Computed values

Al<sub>2</sub>Ba<sub>2</sub>HgO<sub>6</sub> [R-3m] | GGA-PBEsol | ΔH<sub>f</sub> -2.17 eV/atom
CNbSiW [R3m] | GGA-PBE | ΔH<sub>f</sub> -0.18 eV/atom
WAg [Pm-3m] | GGA-PBEsol | ΔH<sub>f</sub> 1.15 eV/atom
HfTiO4 [P-4m2] | RPBE (remark: doubtful: it includes the strain energy of another functional's geometry) | ΔH<sub>f</sub> -3.01 eV/atom [experimental value: HfTiO4 (orthorhombic alpha-PbO2 type, disordered, Pbcn): formation enthalpy = -2034 kJ/mol (powder, 298 K, oxide-melt solution calorimetry with tabulated oxide enthalpies)]
PtSnY [F-43m] | SCAN (remark: doubtful: it includes the strain energy of another functional's geometry) | ΔH<sub>f</sub> -1.28 eV/atom
Fe<sub>2</sub>Ni<sub>3</sub>Zn [P4/mmm] | GGA-PBEsol (remark: doubtful) | ΔH<sub>f</sub> -0.11 eV/atom
Ba<sub>3</sub>O<sub>7</sub>RhTa [I4mm] | GGA-PBEsol | ΔH<sub>f</sub> -2.53 eV/atom
CdHg<sub>3</sub>MgS<sub>5</sub> [Imm2] | PET-OMat-S (machine-learned potential) | ΔH<sub>f</sub> -0.48 eV/atom
Pd4GeSi3 [R3] | PET-OMat-S (machine-learned potential) | ΔH<sub>f</sub> -0.37 eV/atom
half-Heusler CuMgSn | PET-OMAD-S (machine-learned potential) | ΔH<sub>f</sub> -0.20 eV/atom
Br<sub>2</sub>OSr<sub>2</sub> [Cmmm] | SevenNet-0 (machine-learned potential) | ΔH<sub>f</sub> -2.34 eV/atom
S<sub>3</sub>SeSnZr [P3m1] | PW91 (remark: doubtful: it includes the strain energy of another functional's geometry) | ΔH<sub>f</sub> -0.81 eV/atom
CeMoSi [P4/nmm] | r²SCAN+rVV10 (remark: doubtful: it includes the strain energy of another functional's geometry) | ΔH<sub>f</sub> -0.37 eV/atom
As<sub>5</sub>In<sub>6</sub>Sb [P3m1] | r²SCAN | ΔH<sub>f</sub> -0.35 eV/atom
GaZn [P4/mmm] | GGA-PBE | ΔH<sub>f</sub> 0.07 eV/atom
In<sub>4</sub>SSe<sub>3</sub> [P3m1] | PBE+D3(BJ) | ΔH<sub>f</sub> -0.50 eV/atom